DFT results

compound  symmetry  system  functional  result  experiment
ScYRb₂Se₄  P2/m, monoclinic  +2.4% axial strain in the [001] direction  r2SCAN  a 7.107 Å; unit-cell parameter b 4.118 Å; unit-cell parameter c 8.468 Å; mass density 4.358 g/cm³; average distance from each atom to its closest neighbor 2.953 Å; d_min(Sc–first shell) 2.776 Å  -
In₂CoSc₃  P4/mmm, tetragonal  (110) in-plane biaxial strain of -2.4%  PBEsol  a 3.190 Å; unit-cell parameter c 11.03 Å; mass density 6.267 g/cm³; average distance from each atom to its closest neighbor 2.817 Å; d_min(Co–first shell) 2.648 Å; distance from cobalt to the furthest atom in its first coordination sphere 2.726 Å  -
orthorhombic strontium zirconate  Pnma, orthorhombic  (001) in-plane biaxial strain of +2%  r2SCAN  a 5.956 Å; unit-cell parameter b 8.373 Å; unit-cell parameter c 5.702 Å; mass density 5.299 g/cm³; average distance from each atom to its closest neighbor 2.197 Å; d_min(O–first shell) 2.103 Å  SrZrO3 (Pnma): a = 5.804, b = 8.213, c = 5.808 Å (powder X-ray diffraction, on the paper's own axes); unstrained SrZrO3 (Pnma): density 5.45 g/cm³
KRhF6  R-3  -  r2SCAN  a 7.410 Å; unit-cell parameter c 7.229 Å; mass density 3.709 g/cm³; average distance from each atom to its closest neighbor 1.989 Å  a = 7.46 Å (powder XRD)
Si₂CSn  Fmm2, orthorhombic  (010) in-plane biaxial strain of +1.5%  r2SCAN  a 3.733 Å; unit-cell parameter b 8.883 Å; unit-cell parameter c 9.205 Å; mass density 4.067 g/cm³; average distance from each atom to its closest neighbor 2.005 Å; d_min(Sn–first shell) 2.251 Å  -
Ni2AuSn2  P3m1  at 6 GPa  r2SCAN  a 4.228 Å; unit-cell parameter c 5.240 Å; mass density 11.29 g/cm³; average distance from each atom to its closest neighbor 2.545 Å; d_min(Ni–first shell) 2.469 Å; distance from nickel to the furthest atom in its first coordination sphere 2.780 Å  -
ordered Sn₀.₁₂₅Ge₀.₇₅Si₀.₁₂₅  P3m1, trigonal  -  r2SCAN  a 4.065 Å; unit-cell parameter c 13.35 Å; mass density 5.063 g/cm³; average distance from each atom to its closest neighbor 2.472 Å; d_min(Sn–first shell) 2.562 Å; distance from tin to the furthest atom in its first coordination sphere 2.611 Å  -
AlLaLi₂O₄  I4̄2m, tetragonal  (110) in-plane biaxial strain of +1.6%  r2SCAN  a 5.201 Å; unit-cell parameter c 6.766 Å; mass density 4.425 g/cm³; average distance from each atom to its closest neighbor 1.909 Å; d_min(La–first shell) 2.413 Å; distance from lanthanum to the furthest atom in its first coordination sphere 2.839 Å  -
Ca₂SrO₃  P3̄m1, trigonal  -  r2SCAN  a 3.474 Å; unit-cell parameter c 8.535 Å; mass density 4.016 g/cm³; average distance from each atom to its closest neighbor 2.443 Å; d_min(Ca–first shell) 2.426 Å; distance from calcium to the furthest atom in its first coordination sphere 2.426 Å  -
SnHgS  P2₁/m, monoclinic  -  PBEsol  a 6.272 Å; unit-cell parameter b 3.986 Å; unit-cell parameter c 6.827 Å; mass density 7.480 g/cm³; average distance from each atom to its closest neighbor 2.742 Å; average nearest-neighbor distance around Hg (CN = 6) 3.082 Å  -
AlInTi₄C₂  P6̄m2, hexagonal  -  r2SCAN  a 3.094 Å; unit-cell parameter c 13.92 Å; mass density 5.138 g/cm³; average distance from each atom to its closest neighbor 2.321 Å  -
spinel cadmium aluminate  -  -  r2SCAN  a 8.376 Å; mass density 5.208 g/cm³; average distance from each atom to its closest neighbor 1.964 Å; average nearest-neighbor distance around Cd (CN = 4) 2.106 Å  -
SnHgS2  P3m1  +0.5% uniaxial strain along [11-20]  HSE06  a 3.657 Å; mass density 5.204 g/cm³; average distance from each atom to its closest neighbor 2.834 Å; d_min(Sn–first shell) 2.559 Å; distance from tin to the furthest atom in its first coordination sphere 2.568 Å; ⟨ε⊥⟩ -0.118 %  -
Cu2VS4  P-42m  -  r²SCAN+D3(BJ)  a 5.357 Å; unit-cell parameter c 4.938 Å; mass density 3.589 g/cm³; average distance from each atom to its closest neighbor 2.194 Å; d_min(V–first shell) 2.167 Å; distance from vanadium to the furthest atom in its first coordination sphere 2.167 Å  -
Ge₉C  R3m, rhombohedral  -  r2SCAN  a 3.884 Å; unit-cell parameter c 47.56 Å; mass density 5.338 g/cm³; average distance from each atom to its closest neighbor 2.314 Å; d_min(Ge–first shell) 1.987 Å; distance from germanium to the furthest atom in its first coordination sphere 2.456 Å  -
GaAl₂InAs₂Sb₂  Pm, monoclinic  -  r2SCAN  a 6.984 Å; unit-cell parameter b 4.255 Å; unit-cell parameter c 7.350 Å; mass density 4.803 g/cm³; average distance from each atom to its closest neighbor 2.538 Å; conventional unit cell angle β 90.07 degrees  -